First-principles data

fluorite cadmium difluoride
functional: BEEF-vdW
volume: 14.0 Å³ per atom
experiment: volume = 13.03 Å³/atom (diffraction)

scheelite-type barium tungsten oxide (space group I4₁/a)
functional: HSE06, corrected for spin-orbit coupling
computed band gap: 6.37 eV

indium monobromide (space group Cmcm)
functional: B3LYP
remark: it relaxed far from the starting structure
formation energy: -0.91 eV per atom
experiment: formation enthalpy = -175.3 kJ/mol (298.15 K)

Heusler Ru₂MnSi
functional: optB86b-vdW
formation energy: -0.44 eV per atom

B2 RuAl (space group Pm-3m)
functional: vdW-DF-cx
volume: 13.3 Å³ per atom
experiment: volume = 13.39 Å³/atom (diffraction)

spessartine (Mn₃Al₂Si₃O₁₂)
functional: r2SCAN+D4
computed band gap: 3.68 eV

K2CuNbS4 (space group Fddd)
functional: LAK
computed least direct gap: 2.42 eV

ilmenite FeTiO3 (space group R-3)
functional: DFT (r2SCAN)
formation energy: -2.54 eV per atom
experiment: formation enthalpy = -1232 kJ/mol, or -2.5538 eV/atom (ilmenite, 298 K)

Tl₄Ta₂S₁₁ (space group P1̄), lattice parameters and atomic positions from r2SCAN+rVV10
functional: DD-r2SCANH with spin-orbit coupling
computed band gap: 2.36 eV

K3SmGa3B12S12I (space group P6322)
functional: vdW-DF3-opt2
formation energy: -0.83 eV per atom

rock-salt BaS (space group Fm-3m)
functional: rev-vdW-DF2
formation energy: -2.24 eV per atom
experiment: formation enthalpy = -460 kJ/mol (298 K)

K₃CdB₅O₁₀ (space group P2₁/c)
functional: HSEsol
remark: it relaxed far from the starting structure
formation energy: -2.37 eV per atom

monoclinic copper germanium sulphide
functional: vdW-DF2
isotropic shear modulus: 26.9 GPa
isotropic Young's modulus: 69.4 GPa
isotropic Poisson's ratio: 0.290
elastic constant C11: 101 GPa
elastic constant C12: 35.5 GPa
elastic constant C13: 29.8 GPa

KEuGeS4 (space group P21)
functional: RPBE
lattice constant a: 6.867 Å
lattice constant b: 6.945 Å
lattice constant c: 9.037 Å
cell angle β: 106.41 degrees

cubanite (CuFe₂S₃)
functional: HSEsol
isotropic shear modulus: 23.9 GPa
isotropic Young's modulus: 64.5 GPa
isotropic Poisson's ratio: 0.347
elastic constant C11: 104 GPa
elastic constant C12: 46.5 GPa
elastic constant C13: 49.8 GPa

herzenbergite (stannous sulfide)
functional: r2SCAN+D3
volume: 24.6 Å³ per atom
experiment: volume = 24.19 Å³/atom (diffraction)

dipotassium magnesium dicarbonate (space group R3̄m)
functional: r2SCAN+D4, Reuss's bound, as under hydrostatic pressure
bulk modulus: 57 GPa
experiment: bulk modulus = 57 GPa (single crystal, synchrotron single-crystal XRD in a diamond-anvil cell)

FeSi-type PdGa
functional: r2SCAN0
formation energy: -0.82 eV per atom
experiment: formation enthalpy = -143.2 kJ/mol (powder, direct synthesis calorimetry)

C54 titanium disilicide (space group Fddd)
functional: r2SCAN+rVV10
volume: 13.9 Å³ per atom
experiment: volume = 14.14 Å³/atom (diffraction)

EuBiW₂O₉ (space group Pnma)
functional: r2SCAN+D3
computed least direct gap: 0.45 eV

TiMn₂ (space group P6₃/mmc)
functional: LAK
spin moment of Ti: 0.63 μB
spin moment of Mn: 3.47 μB

rutile tin(IV) oxide
functional: vdW-DF3-opt2
elastic constant C33: 391 GPa
elastic constant C44: 88.5 GPa
elastic constant C66: 190 GPa
experiment: C33 = 449.6 GPa (cassiterite (rutile structure), 298 K), C44 = 103 GPa (single crystal, ultrasonic pulse superposition), C66 = 207 GPa (single crystal, ultrasonic pulse superposition)

LaPO4 (space group P21/c)
functional: revPBE
static dielectric constant: 14.8
experiment: static permittivity = 11.1 (ceramic, at microwave frequency)

spinel cadmium selenochromite (space group Fd3̄m)
functional: PBE+D3
remark: D3 may have made this false
isotropic shear modulus: 24.0 GPa
isotropic Young's modulus: 65.2 GPa
isotropic Poisson's ratio: 0.355
elastic constant C11: 94.8 GPa
elastic constant C12: 65.0 GPa
elastic constant C13: 65.0 GPa